First-principles data

Within r2SCAN+rVV10, tetragonal Ba4SbP2 (space group I-42d, No. 122) is found to have a spontaneous magnetization of 0.026 T and a Fermi-level spin polarization of -34 %.
CsNiUS3 (space group Cmcm) was studied in r2SCAN+rVV10, where its spontaneous magnetization equals 0.077 T and its Fermi-level spin polarization equals 100 %.
rhombohedral K4InNp3S8 (space group R-3m, No. 166) was studied in r2SCAN+rVV10, where its spontaneous magnetization equals 0.33 T and its Fermi-level spin polarization equals 81 %.
In the lab, CrNiP (Pnma) shows a saturation moment per atom of 0.272 μB (polycrystal, 4.2 K, SQUID magnetometry). Within r2SCAN, hexagonal CrNiP (space group P-62m, No. 189) is found to have a spontaneous magnetization of 0.99 T and a Fermi-level spin polarization of 50 %.
Y3AlSi2 (space group Pnma) was studied in r2SCAN, where its spontaneous magnetization equals 0.040 T and its Fermi-level spin polarization equals 16 %.
tetragonal Pd12Pt3Ag (space group P4/mmm, No. 123) was studied in r2SCAN, where its spontaneous magnetization equals 0.26 T and its Fermi-level spin polarization equals -41 %.
monoclinic CsK2OsBr8 (space group P2/m, No. 10) was studied in r2SCAN+rVV10, where its spontaneous magnetization equals 0.008 T.
Cs3SrPu2Cl9 (space group P-3m1) was studied in r2SCAN+U, where its spontaneous magnetization equals 0.26 T.
Within r2SCAN, monoclinic Li2MgUS4 (space group P2/m, No. 10) is found to have a spontaneous magnetization of 0.15 T.
Within r2SCAN, cubic TiV3 (space group Fm-3m, No. 225) is found to have a spontaneous magnetization of 0.17 T and a Fermi-level spin polarization of -3 %.
tetragonal CoNi9Sb2 (space group P4/mmm, No. 123) was studied in r2SCAN, where its spontaneous magnetization equals 0.32 T and its Fermi-level spin polarization equals -70 %.
Within r2SCAN, orthorhombic UAmS3 (space group Pnma, No. 62) is found to have a spontaneous magnetization of 0.91 T and a Fermi-level spin polarization of 100 %.
orthorhombic ordered V3Ge0.75Si0.25 (space group Pmmm, No. 47) was studied in r2SCAN, where its spontaneous magnetization equals 0.13 T and its Fermi-level spin polarization equals -33 %.
monoclinic Li2YPuS4 (space group P2/m, No. 10) was studied in r2SCAN, where its spontaneous magnetization equals 0.35 T.
Within r2SCAN, Fe3Ni4 (space group Immm) is found to have a spontaneous magnetization of 1.72 T and a Fermi-level spin polarization of -63 %.
Within r2SCAN, tetragonal Ce2MgNi2 (space group P4/mbm, No. 127) is found to have a spontaneous magnetization of 0.13 T and a Fermi-level spin polarization of 34 %.
Within r2SCAN, monoclinic Sr2NpPuN4 (space group P2/m, No. 10) is found to have a spontaneous magnetization of 0.61 T and a Fermi-level spin polarization of 100 %.
triclinic La3ZnGe (space group P-1, No. 2) was studied in r2SCAN, where its spontaneous magnetization equals 0.081 T and its Fermi-level spin polarization equals 24 %.
IrPt6Zn (space group C2/m) was studied in r2SCAN, where its spontaneous magnetization equals 0.075 T and its Fermi-level spin polarization equals 6 %.
tetragonal K4ScPu3O12 (space group I4/m, No. 87) was studied in r2SCAN+U, where its spontaneous magnetization equals 0.039 T.
Within r2SCAN+U, cubic Cs2KFeF6 (space group Fm-3m, No. 225) is found to have a spontaneous magnetization of 0.32 T.
cubic Cu3ZnCo4O12 (space group Im-3, No. 204) was studied in r2SCAN+U, where its spontaneous magnetization equals 0.025 T and its Fermi-level spin polarization equals -29 %.
Within r2SCAN, tetragonal Ti2CrIr (space group P4/mmm, No. 123) is found to have a spontaneous magnetization of 0.18 T and a Fermi-level spin polarization of -68 %.
Hf2MnCo5B2 (space group P4/mbm) was studied in r2SCAN, where its spontaneous magnetization equals 0.56 T and its Fermi-level spin polarization equals 56 %.
SrMoF6 (space group R-3) was studied in r2SCAN+U, where its spontaneous magnetization equals 0.17 T.
tetragonal Sr2LaIn (space group P4mm, No. 99) was studied in r2SCAN, where its spontaneous magnetization equals 0.075 T and its Fermi-level spin polarization equals 50 %.
orthorhombic Sr2Ni2Ir (space group Immm, No. 71) was studied in r2SCAN, where its spontaneous magnetization equals 0.021 T and its Fermi-level spin polarization equals -22 %.
Within r2SCAN, tetragonal ScTiGe (space group I4/mmm, No. 139) is found to have a spontaneous magnetization of 0.34 T and a Fermi-level spin polarization of 42 %.
Within r2SCAN, Ac6SbO12 (space group R-3) is found to have a spontaneous magnetization of 0.035 T and a Fermi-level spin polarization of -94 %.
Within r2SCAN, monoclinic Ag4Cu2F9 (space group C2/c, No. 15) is found to have a spontaneous magnetization of 0.17 T and a Fermi-level spin polarization of -100 %.
Within r2SCAN, orthorhombic Gd2FeCo2 (space group Immm, No. 71) is found to have a spontaneous magnetization of 1.38 T and a Fermi-level spin polarization of 48 %.
Within r2SCAN, orthorhombic VFe4Ni3 (space group Immm, No. 71) is found to have a spontaneous magnetization of 1.37 T and a Fermi-level spin polarization of -30 %.